EuIn2 (P63/mmc): theory against experiment

### Volume
| source | value | notes |
|---|---|---|
| r2SCAN meta-GGA | 28.16 Å³/atom | calculated |
| DFT (PBE) | 28.62 Å³/atom | calculated |
| expt. | 28.11 Å³/atom | diffraction |